r2SCAN+U gives Ni7GeO12 (R3) a K_0 of 214 GPa.

r2SCAN gives tetragonal AsGa2LiS2 (I-4m2) a K_0 of 54 GPa.

PBEsol predicts that hexagonal Ga2InPt3 (P6/mmm) has a K_0 of 157 GPa.

r2SCAN gives monoclinic BaS8Sn7 (Cm) a K_0 of 29 GPa.

r2SCAN predicts that hexagonal Li2O2 (P-62m) has a K_0 of 82 GPa. Experiment gives Li2O2 (P63/mmc) a bulk modulus of 94.77 GPa (powder, synchrotron XRD in a diamond anvil cell to 57 GPa).

r2SCAN+rVV10 gives rhombohedral Br6CsTa (R-3) a K_0 of 15 GPa.

r2SCAN+D4 predicts that ZrNbTe (P4/nmm) has a K_0 of 52 GPa.

r2SCAN+rVV10 predicts that tetragonal AlHf3S6 (I41/amd) has a K_0 of 87 GPa.